{"compound": "Mg8IrZn2", "space_group": "No. 44", "method": "r2SCAN", "volume [Å³/atom]": 19}
{"compound": "ScPd4Ag", "space_group": "No. 12", "method": "r2SCAN", "volume [Å³/atom]": 16}
{"compound": "Ce2I3Cl2", "space_group": "No. 12", "method": "r2SCAN+U", "volume [Å³/atom]": 36}
{"compound": "Rb3NbF6", "space_group": "No. 2", "method": "r2SCAN", "volume [Å³/atom]": 20}
{"compound": "CsGe2SbCl8", "space_group": "No. 2", "method": "r2SCAN+rVV10", "volume [Å³/atom]": 31}
{"compound": "η-carbide-type Ti3Cu3O", "measured": "volume 12.68 Å³/atom (diffraction)", "method": "r2SCAN", "volume [Å³/atom]": 12}
{"compound": "Ba3Cd2Sb4", "space_group": "No. 12", "measured": "volume 34.31 Å³/atom (120 K, diffraction)", "method": "r2SCAN+rVV10", "volume [Å³/atom]": 35}
{"compound": "Y2BiP", "space_group": "No. 166", "method": "r2SCAN+rVV10", "volume [Å³/atom]": 27}
{"compound": "Cs3Np2Cl9", "space_group": "No. 167", "method": "r2SCAN+U", "volume [Å³/atom]": 34}
{"compound": "Ca2GaSi", "space_group": "Amm2", "method": "r2SCAN", "volume [Å³/atom]": 25}
{"compound": "Ca10Si6F", "space_group": "I-42m", "method": "r2SCAN", "volume [Å³/atom]": 25}
{"compound": "Sc3BiPO", "space_group": "No. 11", "method": "r2SCAN", "volume [Å³/atom]": 21}
{"compound": "PrPdHg", "space_group": "No. 189", "method": "r2SCAN", "volume [Å³/atom]": 23}
{"compound": "Ti2Mn", "space_group": "I4/mcm", "method": "r2SCAN", "volume [Å³/atom]": 16}
{"compound": "Pu5S6", "space_group": "No. 12", "method": "r2SCAN", "volume [Å³/atom]": 25}
{"compound": "LaZrPd6", "space_group": "P4/mmm", "method": "r2SCAN", "volume [Å³/atom]": 17}
{"compound": "ScCrMnC2", "space_group": "C2/m", "method": "r2SCAN", "volume [Å³/atom]": 11}
{"compound": "Na2CeF6", "space_group": "P321", "method": "r2SCAN", "volume [Å³/atom]": 12}
{"compound": "CaNi2Ga2", "space_group": "No. 139", "method": "r2SCAN", "volume [Å³/atom]": 17}
{"compound": "Y3MgAg3In2", "space_group": "No. 38", "method": "r2SCAN", "volume [Å³/atom]": 23}
{"compound": "CrSiS3", "space_group": "No. 148", "method": "r2SCAN+rVV10", "volume [Å³/atom]": 19}
{"compound": "BiSc6Se3S2", "space_group": "No. 12", "method": "r2SCAN", "volume [Å³/atom]": 21}
{"compound": "CaNiCu", "space_group": "No. 8", "method": "r2SCAN", "volume [Å³/atom]": 18}
{"compound": "HfZrFe2", "space_group": "No. 123", "method": "r2SCAN", "volume [Å³/atom]": 16}
{"compound": "NiOBr", "space_group": "No. 129", "method": "r2SCAN+U+rVV10", "volume [Å³/atom]": 15}
{"compound": "KYCuSe3", "space_group": "P21/m", "method": "r2SCAN+rVV10", "volume [Å³/atom]": 27}
{"compound": "Sr2Ni4InAs3", "space_group": "No. 115", "method": "r2SCAN", "volume [Å³/atom]": 18}
{"compound": "Sr2ScSbO6", "space_group": "I4/m", "method": "r2SCAN", "volume [Å³/atom]": 13}
{"compound": "SrAu4Ga", "space_group": "No. 63", "method": "r2SCAN", "volume [Å³/atom]": 21}
{"compound": "U2FeAl20", "space_group": "No. 121", "method": "r2SCAN", "volume [Å³/atom]": 17}
{"compound": "YAg2Ge2", "space_group": "No. 139", "method": "r2SCAN", "volume [Å³/atom]": 20}
{"compound": "Yb2CoFeO6", "space_group": "No. 12", "method": "r2SCAN+U", "volume [Å³/atom]": 11}